DFT results

Boltzmann equation in r2SCAN+rVV10 predicts that Mg3TeSe2 (space group Cc) has an off-diagonal share of the lattice thermal conductivity at room temperature from r2SCAN Boltzmann transport of 1.19 %, a r2SCAN Boltzmann-transport lattice thermal conductivity anisotropy (highest/lowest direction) at room temperature of 1.17, a minimum over directions of the lattice thermal conductivity (LTC) at room temperature using r²SCAN with a dispersion correction of 8.80 W/(m·K), a mean ratio of phonon line width to phonon frequency at room temperature (DFT-BTE, r2SCAN) of 0.71 % and a direction-averaged lattice contribution to the thermal conductivity at room temperature from Boltzmann transport theory at the r2SCAN level of 9.67 W/(m·K).
Boltzmann equation in r2SCAN predicts that AuIn3O6 (space group P-1) has an off-diagonal share of the lattice thermal conductivity at room temperature from r2SCAN Boltzmann transport of 4.41 %, a r2SCAN Boltzmann-transport lattice thermal conductivity anisotropy (highest/lowest direction) at room temperature of 1.56, a smallest eigenvalue of the κL tensor at room temperature (r2SCAN-BTE) of 5.81 W/(m·K), a mean relative phonon linewidth at room temperature (r2SCAN) of 2.5 % and an orientationally averaged κ_lat at room temperature from r2SCAN of 7.67 W/(m·K).
Boltzmann equation in r2SCAN gives Cu2Al2TeSe3 (space group C2) an off-diagonal share of the lattice thermal conductivity at room temperature from r2SCAN Boltzmann transport of 1.61 %, a r2SCAN Boltzmann-transport lattice thermal conductivity anisotropy (highest/lowest direction) at room temperature of 1.18, a smallest eigenvalue of the κL tensor at room temperature (r2SCAN-BTE) of 5.19 W/(m·K), a mean ratio of phonon line width to phonon frequency at room temperature (DFT-BTE, r2SCAN) of 1.80 % and a direction-averaged lattice contribution to the thermal conductivity at room temperature from Boltzmann transport theory at the r2SCAN level of 5.71 W/(m·K).
Boltzmann equation in r2SCAN predicts that tetragonal Zn₂GeSiP₄ (space group #82) has an off-diagonal share of the lattice thermal conductivity at room temperature from r2SCAN Boltzmann transport of 0.00 %, a r2SCAN Boltzmann-transport lattice thermal conductivity anisotropy (highest/lowest direction) at room temperature of 1.07, a smallest eigenvalue of the κL tensor at room temperature (r2SCAN-BTE) of 29.34 W/(m·K), a mean ratio of phonon line width to phonon frequency at room temperature (DFT-BTE, r2SCAN) of 0.70 % and an orientationally averaged κ_lat at room temperature from r2SCAN of 30.7 W/(m·K).
Boltzmann equation in r2SCAN predicts that B-type Dy₂O₃ has an off-diagonal share of the lattice thermal conductivity at room temperature from r2SCAN Boltzmann transport of 12.00 %, a r2SCAN Boltzmann-transport lattice thermal conductivity anisotropy (highest/lowest direction) at room temperature of 1.33, a smallest eigenvalue of the κL tensor at room temperature (r2SCAN-BTE) of 3.43 W/(m·K), a mean relative phonon linewidth at room temperature (r2SCAN) of 3.9 % and a direction-averaged lattice contribution to the thermal conductivity at room temperature from Boltzmann transport theory at the r2SCAN level of 3.90 W/(m·K).
Boltzmann equation in r2SCAN gives AgZn3GaS5 (space group P1) an off-diagonal share of the lattice thermal conductivity at room temperature from r2SCAN Boltzmann transport of 3.69 %, a r2SCAN Boltzmann-transport lattice thermal conductivity anisotropy (highest/lowest direction) at room temperature of 1.38, a smallest eigenvalue of the κL tensor at room temperature (r2SCAN-BTE) of 4.04 W/(m·K), a mean ratio of phonon line width to phonon frequency at room temperature (DFT-BTE, r2SCAN) of 1.87 % and an orientationally averaged κ_lat at room temperature from r2SCAN of 4.68 W/(m·K).
Boltzmann equation in r2SCAN gives orthorhombic Sc₂CaO₄ (space group #62) an off-diagonal share of the lattice thermal conductivity at room temperature from r2SCAN Boltzmann transport of 9.80 %, a r2SCAN Boltzmann-transport lattice thermal conductivity anisotropy (highest/lowest direction) at room temperature of 2.36, a smallest eigenvalue of the κL tensor at room temperature (r2SCAN-BTE) of 4.74 W/(m·K), a mean ratio of phonon line width to phonon frequency at room temperature (DFT-BTE, r2SCAN) of 1.87 %, a direction-averaged lattice contribution to the thermal conductivity at room temperature from Boltzmann transport theory at the r2SCAN level of 6.93 W/(m·K) and an average lattice thermal conductivity at room temperature for a grain size of 20 nm (r2SCAN) of 3.82 W/(m·K).
Boltzmann equation in r2SCAN predicts that orthorhombic Y₂SrS₄ (space group #62) has an off-diagonal share of the lattice thermal conductivity at room temperature from r2SCAN Boltzmann transport of 10.00 %, a r2SCAN Boltzmann-transport lattice thermal conductivity anisotropy (highest/lowest direction) at room temperature of 2.70, a smallest eigenvalue of the κL tensor at room temperature (r2SCAN-BTE) of 1.47 W/(m·K), a mean ratio of phonon line width to phonon frequency at room temperature (DFT-BTE, r2SCAN) of 1.90 % and an orientationally averaged κ_lat at room temperature from r2SCAN of 2.5 W/(m·K).
Boltzmann equation in r2SCAN predicts that orthorhombic GeO (space group #19) has an off-diagonal share of the lattice thermal conductivity at room temperature from r2SCAN Boltzmann transport of 8.91 %, a r2SCAN Boltzmann-transport lattice thermal conductivity anisotropy (highest/lowest direction) at room temperature of 1.05, a smallest eigenvalue of the κL tensor at room temperature (r2SCAN-BTE) of 2.59 W/(m·K), a mean ratio of phonon line width to phonon frequency at room temperature (DFT-BTE, r2SCAN) of 2.81 % and a direction-averaged lattice contribution to the thermal conductivity at room temperature from Boltzmann transport theory at the r2SCAN level of 2.64 W/(m·K).
Boltzmann equation in r2SCAN predicts that rhombohedral MgCaS₂ (space group #166) has an off-diagonal share of the lattice thermal conductivity at room temperature from r2SCAN Boltzmann transport of 2.75 %, a r2SCAN Boltzmann-transport lattice thermal conductivity anisotropy (highest/lowest direction) at room temperature of 1.17, a smallest eigenvalue of the κL tensor at room temperature (r2SCAN-BTE) of 8.93 W/(m·K), a mean relative phonon linewidth at room temperature (r2SCAN) of 1.3 % and a direction-averaged lattice contribution to the thermal conductivity at room temperature from Boltzmann transport theory at the r2SCAN level of 9.44 W/(m·K).
Boltzmann equation in r2SCAN predicts that breyite (CaSiO3) (space group P-1) has an off-diagonal share of the lattice thermal conductivity at room temperature from r2SCAN Boltzmann transport of 16.61 %, a r2SCAN Boltzmann-transport lattice thermal conductivity anisotropy (highest/lowest direction) at room temperature of 1.58, a smallest eigenvalue of the κL tensor at room temperature (r2SCAN-BTE) of 2.33 W/(m·K), a mean ratio of phonon line width to phonon frequency at room temperature (DFT-BTE, r2SCAN) of 2.04 % and an orientationally averaged κ_lat at room temperature from r2SCAN of 2.96 W/(m·K). In the lab, it shows a thermal conductivity of 4.03 W/(m K) (wollastonite, polycrystal, 298 K, average over crystal orientations).
Boltzmann equation in r2SCAN gives cubic Ga₂In₆PtO₈ (space group #225) an off-diagonal share of the lattice thermal conductivity at room temperature from r2SCAN Boltzmann transport of 4.00 %, a r2SCAN Boltzmann-transport lattice thermal conductivity anisotropy (highest/lowest direction) at room temperature of 1.00, a smallest eigenvalue of the κL tensor at room temperature (r2SCAN-BTE) of 11.53 W/(m·K), a mean relative phonon linewidth at room temperature (r2SCAN) of 2.1 % and a direction-averaged lattice contribution to the thermal conductivity at room temperature from Boltzmann transport theory at the r2SCAN level of 11.53 W/(m·K).
Boltzmann equation in r2SCAN gives stannite Cu2ZnSiTe4 (space group I-42m) an off-diagonal share of the lattice thermal conductivity at room temperature from r2SCAN Boltzmann transport of 1.38 %, a r2SCAN Boltzmann-transport lattice thermal conductivity anisotropy (highest/lowest direction) at room temperature of 1.26, a smallest eigenvalue of the κL tensor at room temperature (r2SCAN-BTE) of 7.32 W/(m·K), a mean ratio of phonon line width to phonon frequency at room temperature (DFT-BTE, r2SCAN) of 1.02 % and an orientationally averaged κ_lat at room temperature from r2SCAN of 8.6 W/(m·K).
Boltzmann equation in r2SCAN predicts that orthorhombic SrO₃ (space group #41) has an off-diagonal share of the lattice thermal conductivity at room temperature from r2SCAN Boltzmann transport of 11.37 %, a r2SCAN Boltzmann-transport lattice thermal conductivity anisotropy (highest/lowest direction) at room temperature of 1.20, a smallest eigenvalue of the κL tensor at room temperature (r2SCAN-BTE) of 2.20 W/(m·K), a mean ratio of phonon line width to phonon frequency at room temperature (DFT-BTE, r2SCAN) of 7.72 % and an orientationally averaged κ_lat at room temperature from r2SCAN of 2.4 W/(m·K).
Boltzmann equation in r2SCAN gives tetragonal CaGeN (space group #129) an off-diagonal share of the lattice thermal conductivity at room temperature from r2SCAN Boltzmann transport of 2.55 % and a mean ratio of phonon line width to phonon frequency at room temperature (DFT-BTE, r2SCAN) of 1.72 %.
Boltzmann equation in r2SCAN+rVV10 gives orthorhombic Sn₂MgO₃ (space group #63) an off-diagonal share of the lattice thermal conductivity at room temperature from r2SCAN Boltzmann transport of 2.69 % and a mean relative phonon linewidth at room temperature (r2SCAN) of 2.4 %.
Boltzmann equation in r2SCAN+rVV10 predicts that orthorhombic Be₂CdSe₃ (space group #43) has an off-diagonal share of the lattice thermal conductivity at room temperature from r2SCAN Boltzmann transport of 3.43 %, a r2SCAN Boltzmann-transport lattice thermal conductivity anisotropy (highest/lowest direction) at room temperature of 1.04, a smallest eigenvalue of the κL tensor at room temperature (r2SCAN-BTE) of 6.60 W/(m·K), a mean ratio of phonon line width to phonon frequency at room temperature (DFT-BTE, r2SCAN) of 0.85 % and a direction-averaged lattice contribution to the thermal conductivity at room temperature from Boltzmann transport theory at the r2SCAN level of 6.69 W/(m·K).
Boltzmann equation in r2SCAN predicts that orthorhombic BeSiN2 (space group Pna21) has an off-diagonal share of the lattice thermal conductivity at room temperature from r2SCAN Boltzmann transport of 0.00 %, a r2SCAN Boltzmann-transport lattice thermal conductivity anisotropy (highest/lowest direction) at room temperature of 1.04, a lattice thermal conductivity along the least conductive direction at room temperature (r2SCAN) of 140.8 W/(m·K), a mean ratio of phonon line width to phonon frequency at room temperature (DFT-BTE, r2SCAN) of 0.20 % and a direction-averaged lattice contribution to the thermal conductivity at room temperature from Boltzmann transport theory at the r2SCAN level of 144.46 W/(m·K).
Boltzmann equation in r2SCAN gives dolomite CaMgC₂O₆ an off-diagonal share of the lattice thermal conductivity at room temperature from r2SCAN Boltzmann transport of 5.05 %, a r2SCAN Boltzmann-transport lattice thermal conductivity anisotropy (highest/lowest direction) at room temperature of 1.22, a smallest eigenvalue of the κL tensor at room temperature (r2SCAN-BTE) of 6.26 W/(m·K), a mean ratio of phonon line width to phonon frequency at room temperature (DFT-BTE, r2SCAN) of 1.82 % and an orientationally averaged κ_lat at room temperature from r2SCAN of 7.18 W/(m·K). As measured, CaMgC2O6 (R-3) has a thermal conductivity of 5.51 W/(m K) (dolomite, average over directions).
Boltzmann equation in r2SCAN predicts that orthorhombic MgSiN₂ (space group #33) has an off-diagonal share of the lattice thermal conductivity at room temperature from r2SCAN Boltzmann transport of 0.53 %, a r2SCAN Boltzmann-transport lattice thermal conductivity anisotropy (highest/lowest direction) at room temperature of 1.13, a smallest eigenvalue of the κL tensor at room temperature (r2SCAN-BTE) of 53.59 W/(m·K), a mean ratio of phonon line width to phonon frequency at room temperature (DFT-BTE, r2SCAN) of 0.41 % and an orientationally averaged κ_lat at room temperature from r2SCAN of 58.22 W/(m·K). Measurements on it find a thermal conductivity of 23 W/(m K) (polycrystal, 300 K).
Boltzmann equation in r2SCAN predicts that rhombohedral GaZnPS (space group #160) has an off-diagonal share of the lattice thermal conductivity at room temperature from r2SCAN Boltzmann transport of 0.32 %, a r2SCAN Boltzmann-transport lattice thermal conductivity anisotropy (highest/lowest direction) at room temperature of 1.09, a smallest eigenvalue of the κL tensor at room temperature (r2SCAN-BTE) of 30.35 W/(m·K), a mean ratio of phonon line width to phonon frequency at room temperature (DFT-BTE, r2SCAN) of 1.22 % and an orientationally averaged κ_lat at room temperature from r2SCAN of 31.24 W/(m·K).
Boltzmann equation in r2SCAN+rVV10 predicts that rhombohedral Cd₄HgTe₅ (space group #160) has an off-diagonal share of the lattice thermal conductivity at room temperature from r2SCAN Boltzmann transport of 7.26 %, a r2SCAN Boltzmann-transport lattice thermal conductivity anisotropy (highest/lowest direction) at room temperature of 1.51, a smallest eigenvalue of the κL tensor at room temperature (r2SCAN-BTE) of 1.06 W/(m·K), a mean ratio of phonon line width to phonon frequency at room temperature (DFT-BTE, r2SCAN) of 4.07 % and a direction-averaged lattice contribution to the thermal conductivity at room temperature from Boltzmann transport theory at the r2SCAN level of 1.42 W/(m·K).
Boltzmann equation in r2SCAN gives rhombohedral Sr₇SnB₆O₁₈ (space group #148) an off-diagonal share of the lattice thermal conductivity at room temperature from r2SCAN Boltzmann transport of 37.59 %, a r2SCAN Boltzmann-transport lattice thermal conductivity anisotropy (highest/lowest direction) at room temperature of 1.16, a smallest eigenvalue of the κL tensor at room temperature (r2SCAN-BTE) of 1.11 W/(m·K), a mean relative phonon linewidth at room temperature (r2SCAN) of 4.4 % and a direction-averaged lattice contribution to the thermal conductivity at room temperature from Boltzmann transport theory at the r2SCAN level of 1.17 W/(m·K).
Boltzmann equation in r2SCAN gives LuMoO4 (space group C2/c) an off-diagonal share of the lattice thermal conductivity at room temperature from r2SCAN Boltzmann transport of 5.81 % and a mean ratio of phonon line width to phonon frequency at room temperature (DFT-BTE, r2SCAN) of 2.22 %.
Boltzmann equation in r2SCAN+rVV10 gives chalcopyrite BeSiAs₂ an off-diagonal share of the lattice thermal conductivity at room temperature from r2SCAN Boltzmann transport of 0.34 %, a maximum-to-minimum directional phonon thermal conductivity ratio at room temperature from vdW-corrected r²SCAN of 1.02, a minimum over directions of the lattice thermal conductivity (LTC) at room temperature using r²SCAN with a dispersion correction of 126.68 W/(m·K), a mean phonon Γ/ω (r2SCAN+vdW, 300 K) of 0.2 % and a direction-averaged lattice contribution to the thermal conductivity at room temperature from Boltzmann transport theory at the r2SCAN level of 127.60 W/(m·K).
Boltzmann equation in r2SCAN predicts that trigonal GaGeO₃ (space group #162) has an off-diagonal share of the lattice thermal conductivity at room temperature from r2SCAN Boltzmann transport of 1.59 %, a r2SCAN Boltzmann-transport lattice thermal conductivity anisotropy (highest/lowest direction) at room temperature of 1.49, a smallest eigenvalue of the κL tensor at room temperature (r2SCAN-BTE) of 20.09 W/(m·K), a mean ratio of phonon line width to phonon frequency at room temperature (DFT-BTE, r2SCAN) of 1.28 % and an orientationally averaged κ_lat at room temperature from r2SCAN of 26.67 W/(m·K).
Boltzmann equation in r2SCAN gives 2H-AlCuO₂ an off-diagonal share of the lattice thermal conductivity at room temperature from r2SCAN Boltzmann transport of 0.34 %, a r2SCAN Boltzmann-transport lattice thermal conductivity anisotropy (highest/lowest direction) at room temperature of 1.42, a lattice thermal conductivity along the least conductive direction at room temperature (r2SCAN) of 55.5 W/(m·K), a mean ratio of phonon line width to phonon frequency at room temperature (DFT-BTE, r2SCAN) of 1.42 % and a direction-averaged lattice contribution to the thermal conductivity at room temperature from Boltzmann transport theory at the r2SCAN level of 63.13 W/(m·K). In the lab, AlCuO2 (delafossite, R-3m) shows a thermal conductivity of 3.5 W/(m K) (298 K, bulk material).
Boltzmann equation in r2SCAN gives tetragonal WCaO₄ an off-diagonal share of the lattice thermal conductivity at room temperature from r2SCAN Boltzmann transport of 12.76 %, a r2SCAN Boltzmann-transport lattice thermal conductivity anisotropy (highest/lowest direction) at room temperature of 1.11, a lattice thermal conductivity along the least conductive direction at room temperature (r2SCAN) of 2.64 W/(m·K), a mean ratio of phonon line width to phonon frequency at room temperature (DFT-BTE, r2SCAN) of 2.75 % and a direction-averaged lattice contribution to the thermal conductivity at room temperature from Boltzmann transport theory at the r2SCAN level of 2.83 W/(m·K). Experiment gives it a thermal conductivity of 4.6 W/(m K) (single crystal).
Boltzmann equation in r2SCAN+rVV10 gives tetragonal SnBeAg₂Te₄ (space group #121) an off-diagonal share of the lattice thermal conductivity at room temperature from r2SCAN Boltzmann transport of 4.18 % and a mean phonon Γ/ω (r2SCAN+vdW, 300 K) of 2.8 %.
Boltzmann equation in r2SCAN+rVV10 predicts that Cu2HgSiS4 (space group Pmn21) has an off-diagonal share of the lattice thermal conductivity at room temperature from r2SCAN Boltzmann transport of 9.00 %, a r2SCAN Boltzmann-transport lattice thermal conductivity anisotropy (highest/lowest direction) at room temperature of 1.34, a smallest eigenvalue of the κL tensor at room temperature (r2SCAN-BTE) of 1.32 W/(m·K), a mean ratio of phonon line width to phonon frequency at room temperature (DFT-BTE, r2SCAN) of 3.60 % and a direction-averaged lattice contribution to the thermal conductivity at room temperature from Boltzmann transport theory at the r2SCAN level of 1.55 W/(m·K).
Boltzmann equation in r2SCAN predicts that BaSb2O6 (space group Cmcm) has an off-diagonal share of the lattice thermal conductivity at room temperature from r2SCAN Boltzmann transport of 7.51 %, a r2SCAN Boltzmann-transport lattice thermal conductivity anisotropy (highest/lowest direction) at room temperature of 1.87, a smallest eigenvalue of the κL tensor at room temperature (r2SCAN-BTE) of 4.82 W/(m·K), a mean ratio of phonon line width to phonon frequency at room temperature (DFT-BTE, r2SCAN) of 1.44 % and an orientationally averaged κ_lat at room temperature from r2SCAN of 6.24 W/(m·K).
Boltzmann equation in r2SCAN predicts that tetragonal La₆Ge₃N₂ (space group #139) has an off-diagonal share of the lattice thermal conductivity at room temperature from r2SCAN Boltzmann transport of 14.97 % and a mean relative phonon linewidth at room temperature (r2SCAN) of 4.6 %.